When Ba<sub>2</sub>SrB<sub>2</sub>O<sub>6</sub> (R-3m, No. 166) is calculated with PET-OMAD-S (machine-learned potential), the average volume per atom is 14.7 Å³/atom.
We ran SevenNet-l3i5 (machine-learned potential) on In3Al2N2As3 (R3m) and found that its formation energy is -0.09 eV/atom.
We ran HISS on Ti<sub>2</sub>NiSi (P4/mmm, No. 123) (at the lattice parameters of V<sub>2</sub>NiSi) and found that its calculated bandgap energy is 0.00 eV.
We ran optPBE-vdW on 2H-SnS2 (P-3m1) (-1% uniaxial strain along [1-100]) and found that its average volume per atom is 24.1 Å³/atom.
When MgPtO<sub>3</sub> (R3c, No. 161) is calculated with DFT-PBEsol, the average volume per atom is 10.5 Å³/atom.
When L10 CoPt (P4/mmm, No. 123) (uniaxially strained by +1% along [001]) is calculated with SevenNet-l3i5 (machine-learned potential), the lowest ω<sub>opt</sub>(Γ) (< 0 if imaginary) is 129.2 1/cm.
When PdNi<sub>2</sub>AgSn<sub>2</sub> (Cmmm, No. 65) (+2.4% (100) biaxial strain) is calculated with PET-OMat-S (machine-learned potential), the average volume per atom is 18.8 Å³/atom.
As measured, Si2N2O (Cmc21) has a volume of 11.76 Å³/atom (diffraction). When sinoite (Si<sub>2</sub>N<sub>2</sub>O) is calculated with DFT (LDA), the average volume per atom is 11.9 Å³/atom.
We ran hybrid DFT (HSE06) on Ca<sub>2</sub>Cu<sub>3</sub> (P-3m1, No. 164) and found that its lowest ω<sub>opt</sub>(Γ) (< 0 if imaginary) is 77.95 1/cm.
We ran PET-OMat-S (machine-learned potential) on CdSnO<sub>3</sub> (R3c, No. 161) and found that its lowest ω<sub>opt</sub>(Γ) (< 0 if imaginary) is 102.8 1/cm, its κ<sub>l</sub>,avg (300 K) is 6.420 W/(m·K), its 300 K lattice thermal conductivity (LTC) transverse to the c axis is 6.453 W/(m·K), its lattice thermal conductivity in the c direction at 300 K is 6.353 W/(m·K) and its lattice thermal conductivity (κ<sub>xx</sub> + κ<sub>yy</sub> + κ<sub>zz</sub>)/3 at 300 K with one isotope per element is 6.484 W/(m·K).
When ordered Cs<sub>0.5</sub>Rb<sub>0.25</sub>K<sub>0.25</sub>F (P2/m, No. 10) is calculated with HSE12s, the effective mass of electrons is 0.45 mₑ.
We ran DFT (r2SCAN) on Hf2ZrNbN4 (Pmmm) and found that its average volume per atom is 11.5 Å³/atom.
We ran PET-OMat-S (machine-learned potential) on ScYN2 (Pmmn) and found that its lowest ω<sub>opt</sub>(Γ) (< 0 if imaginary) is 105.5 1/cm.
When TiTa<sub>5</sub> (P2/m, No. 10) is calculated with SevenNet-l3i5 (machine-learned potential), the average volume per atom is 18.1 Å³/atom.
We ran DFT-PBEsol on FeCo<sub>2</sub>Al<sub>4</sub> (I4/mmm, No. 139) and found that its v<sub>t</sub> (polycrystal) is 4.434 km s⁻¹ and its Debye temperature from elastic wave velocities is 626.9 K.
When rock-salt CaSe (Fm-3m) is calculated with DFT (r2SCAN), the modulus of rigidity (Hill average) is 36.13 GPa, the VRH Young's modulus is 88.07 GPa, the C11 is 116.8 GPa, the C12 is 19.82 GPa, the C44 is 29.62 GPa and the Γ-point frequency of the computational cell's topmost phonon branch is 198.5 1/cm.